Simulation summary

With PBEsol, we obtain for Au2AgIn (space group Pmm2) a unit-cell parameter a of 3.226 angstrom, a length of lattice vector b of 4.634 angstrom, a lattice parameter c of 4.809 angstrom, a ρ_calc of 14.24 g/cm^3, an average nearest-neighbor distance of 2.882 angstrom and a smallest first-neighbour distance of silver of 2.881 angstrom.
With PBE, we obtain for InAlPAs (space group Pmm2) (remark: doubtful) an ε(0) of 13.5.
Calculations on Na3Cl2I (space group P-3m1) (+1.6% biaxial strain in the (0001) plane) with PET-MAD-S 1.6 (machine-learned potential) yield a strain energy of 1.592 meV/atom and an average in-plane stress (tensile positive) of 0.613 GPa.
Calculations on a 2D sheet of Sb2SeTe2 (uniaxial strain of +1.5% parallel to the shortest primitive vector, no Poisson relaxation) with r2SCAN yield a theoretical lowest direct band-gap energy E_dir of 0.930 eV.
With r2SCAN, we obtain for orthorhombic Na3CoNiO4 (space group Cmcm) a largest atomic spin magnetic moment of 1.620 μ_B.
Experimentally, Zr (P63/mmc) has a volume of 23.28 Å³/atom (diffraction). Calculations on alpha-Zr with revPBE yield a V/N of 23.7 Å³ per atom.
Calculations on zinc-blende SiGe (space group F-43m) ((001) plane strained biaxially by +1.6%) with GLLB-SC yield a theoretical lowest direct band-gap energy E_dir of 1.837 eV.
Calculations on rhombohedral Cd5S3Se2 (space group R3m) ((0001) plane strained biaxially by -1%) with r2SCAN yield a unit-cell parameter a of 4.184 angstrom, a lattice parameter c of 52.30 angstrom, a ρ_calc of 5.128 g/cm^3, an average nearest-neighbor distance of 2.558 angstrom, a smallest first-neighbour distance of cadmium of 2.537 angstrom and a maximum distance from Cd to its first-shell neighbors of 2.649 angstrom.
With LAK, we obtain for Ag2PtO2 (space group R-3m) an average DOS within approximately ±0.2 eV of the Fermi level of 0.274 states/eV per atom.
With PBEsol, we obtain for tetragonal MgCo4O5 (space group I-4m2) (remark: doubtful) a spin polarization ratio near the Fermi energy of -37.79 %.
With Tersoff (force field), we obtain for monoclinic Ge3Si (space group C2/m) ((100) plane strained biaxially by -1.6%) a V/N of 21.4 Å³ per atom.
With SCAN, we obtain for tetragonal ZrSe2 (space group P42/nmc) (remark: doubtful: it includes the strain energy of another functional's geometry) a total-energy difference E − E_Pca21 of 137.8 meV/atom.
Calculations on tetragonal LiBiSn2O6 (space group P4/mmm) with PBE yield a ρ_calc of 6.781 g/cm^3, an average nearest-neighbor distance of 2.188 angstrom, a unit-cell parameter a of 4.054 angstrom and a mean distance d_avg of the 6 nearest atoms from the Sn site of 2.046 angstrom.
Calculations on trigonal Sc2Ge2Te5 (space group P-3m1) ((0001) plane strained biaxially by -2.4%) with LDA yield a V/N of 26.3 Å³ per atom.
With r2SCAN, we obtain for 2H-SiC ((0001) plane strained biaxially by -0.75%) a strain energy of 2.676 meV/atom and an average in-plane stress (tensile positive) of -4.867 GPa.
Calculations on Zr3Co3Ge2Si (space group P-6) with SevenNet-0 (machine-learned potential) yield a lowest optical phonon frequency at Γ (imaginary shown as negative) of 85.97 cm-1.
With BLYP, we obtain for orthorhombic Ti2MoRu3Si3 (space group Amm2) a formation energy of -0.53 eV per atom.
Experimentally, unstrained ZnO (P63mc) has a band gap of 3.2 eV (bulk). With r2SCAN, we obtain for tetragonal ZnO (space group P4/mmm) ((001) plane strained biaxially by +1.2%) (remark: doubtful: the gap is so narrow that the bands may be crossed or inverted) a theoretical lowest direct band-gap energy E_dir of 2.488 eV.
With PBE+D3(BJ), we obtain for rhombohedral Mg2PBr (space group R3m) a ρ_calc of 2.501 g/cm^3, an average nearest-neighbor distance of 2.482 angstrom, a unit-cell parameter a of 4.237 angstrom, a lattice parameter c of 20.43 angstrom and a mean distance d_avg of the 4 nearest atoms from the P site of 2.435 angstrom.
Calculations on monoclinic Pt2GeSi (space group P21/m) with PBE (remark: doubtful: it includes the strain energy of another functional's geometry) yield a formation energy of -0.56 eV per atom.
Calculations on orthorhombic BVO4 (space group Cmmm) (under 15 GPa) with PBEsol yield a unit-cell parameter a of 5.824 angstrom, a length of lattice vector b of 6.094 angstrom, a lattice parameter c of 2.534 angstrom, a ρ_calc of 4.643 g/cm^3, an average nearest-neighbor distance of 1.708 angstrom and a mean distance d_avg of the 6 nearest atoms from the B site of 1.679 angstrom.
With LDA, we obtain for trigonal NbWSSe3 (space group P3m1) an average DOS within approximately ±0.2 eV of the Fermi level of 0.458 states/eV per atom.
Calculations on rhombohedral MgZnSe2 (space group R-3m) (under 0.5 GPa) with LDA (remark: doubtful; without LO-TO splitting) yield an ω_max(Γ) of 284 cm-1.
Calculations on rhombohedral ZrTi2Ta2N5 (space group R3m) with PET-MAD-S 1.6 (machine-learned potential) (remark: without LO-TO splitting) yield an ω_max(Γ) of 579 cm-1.